Simulation summary

We ran BLYP on magnesium cadmium zinc sulfide (MgCdZnS3) (P63mc, hexagonal) and found that its atomic volume is 24.1 Å3/atom.
We ran GGA-PBEsol on MnFeCo6 (I4/mmm) (remark: doubtful) and found that its average DOS within approximately ±0.4 eV of the Fermi level is 1.279 states/eV per atom, its spin polarisation near the Fermi level is -30.64 %, its largest single-site spin moment (m_max) is 2.492 Bohr magnetons and its energy relative to the Cmmm ordering is -25.54 meV/atom.
When potassium sodium chloride (KNa4Cl5) (Immm, orthorhombic) is calculated with r²SCAN, the Debye temperature ΘD from the average sound velocity is 300.6 K.
When In2PSb (P3m1, trigonal) is calculated with r²SCAN, the c44 is 21.18 GPa, the Hill-averaged Poisson ratio is 0.292, the Vickers hardness predicted by an empirical model is 3.810 GPa, the longitudinal sound speed in the polycrystalline material is 4.054 km s⁻¹, the vt (polycrystal) is 2.195 km s⁻¹ and the Debye temperature ΘD from the average sound velocity is 233.9 K.
When hafnium ruthenium iron germanide (HfRuFeGe) (F-43m, cubic) is calculated with r²SCAN, the calculated lowest direct band-gap energy E_dir is 0.338 eV.
When Nb8Cr intermetallic (I4/mmm, tetragonal) is calculated with GFN1-xTB (tight binding), the c44 is 52.53 GPa, the Hill-averaged Poisson ratio is 0.330, the longitudinal sound speed in the polycrystalline material is 4.446 km s⁻¹, the vt (polycrystal) is 2.237 km s⁻¹ and the Debye temperature ΘD from the average sound velocity is 285.1 K.
Measurements on HgO (Pnma) find a formation enthalpy of -90.71 kJ/mol, or -0.4701 eV/atom (298 K, red form). When mercuric oxide (HgO) (P63mc, hexagonal) is calculated with RPA@r2SCAN (remark: doubtful: it includes the strain energy of another functional's geometry), the ΔEf is -0.26 eV/atom.
We ran MACE-MPA-0 (machine-learned potential) on BaHOBr (P63mc, hexagonal) and found that its c44 is 4.13 GPa, its Hill-averaged Poisson ratio is 0.370, its longitudinal sound speed in the polycrystalline material is 3.185 km s⁻¹, its vt (polycrystal) is 1.447 km s⁻¹ and its Debye temperature ΘD from the average sound velocity is 167.1 K.
When HfPdMnGa intermetallic (F-43m, cubic) is calculated with MACE-MPA-0 (machine-learned potential), the ΔEf is -0.37 eV/atom.
When Zr4S4Se3Te (P3m1, trigonal) is calculated with LDA, the average DOS within approximately ±0.4 eV of the Fermi level is 0.214 states/eV per atom.
When Ag2Ni intermetallic (P-3m1, trigonal) is calculated with RPA@PBEsol (remark: doubtful: it includes the strain energy of another functional's geometry), the ΔEf is 0.22 eV/atom.
When Sc2In2SeS5 (Cm, monoclinic) is calculated with PET-OMat-S+D3(BJ) (machine-learned potential), the bulk elastic modulus is 38 GPa.
We ran GGA-PBEsol on Pb2H3Cl (P-3m1, trigonal) (remark: doubtful: the cell is unstable against strain in DFT) and found that its c11 is 52.89 GPa, its c12 is 54.84 GPa, its c13 is 23.20 GPa, its c33 is 74.66 GPa and its c44 is 20.89 GPa.
We ran PBEsol+DMFT on calcium nickel oxide (CaNiO) (P42/mmc, tetragonal) (in the CaNiN lattice) and found that its calculated Eg is 0.41 eV.
When Pt5Cu intermetallic (P4/mmm, tetragonal) is calculated with vdW-DF2, the calculated Eg is 0.00 eV.
We ran LDA on Zr3Bi2Sb (Cmcm) and found that its average DOS within approximately ±0.4 eV of the Fermi level is 0.657 states/eV per atom.
When unstrained UCoAl (P-62m) is measured, the band gap is 0 eV (a metal, no gap). When UCoAl intermetallic (P-62m, hexagonal) (+0.75% (0001) biaxial strain) is calculated with r²SCAN (remark: doubtful), the calculated Eg is 0.00 eV.
We ran GGA-PBEsol on TaNi3 intermetallic (P63/mmc, hexagonal) and found that its ΔEf is -0.37 eV/atom.
When Mg2Hg3Te5 (I-4m2) is calculated with PET-MAD-S 1.6 (machine-learned potential), the bulk elastic modulus is 38 GPa.
We ran PET-OMat-S (machine-learned potential) on barium iron oxide (Ba2Fe13O22) (Cmce, orthorhombic) and found that its lowest zone-centre optic mode frequency (negative when imaginary) is 61.23 cm^-1.
When LaFe2Pb (P63/mmc) is calculated with LDA, the total magnetic moment per atom is 0.77 μB per atom.
We ran GGA-PBEsol on Hf3ZrC2Te2 (P3m1) and found that its ΔEf is -0.95 eV/atom.
We ran MACE-MPA-0 (machine-learned potential) on TiWCo5RhAl4 (Pmmm, orthorhombic) and found that its bulk elastic modulus is 203 GPa.
When silicon monotelluride (SiTe) (Cmc21, orthorhombic) (uniaxial strain ε = +1.5% along [001]) is calculated with r2SCAN+rVV10, the atomic volume is 29.1 Å3/atom.